When unstrained FH4N (P63mc) is measured, the highest zone-centre phonon is 2876 cm⁻¹ (powder, Raman spectroscopy). PBE predicts that wurtzite FH4N (shear strain of +2.25% between the [1-100] and [0001] directions) (remark: without LO-TO splitting) has a highest zone-center phonon of 3084 cm-1.